compound, symmetry, theory, V/N [Å3/atom], experimental value
tetragonal Ni3La4O10, I4/mmm, r2SCAN, 12.1, Ni3La4O10 (Cmce): volume = 12.16 Å³/atom (diffraction)
ReB2-type RuB2, -, r2SCAN, 8.9, RuB2 (Pmmn): volume = 8.97 Å³/atom (diffraction)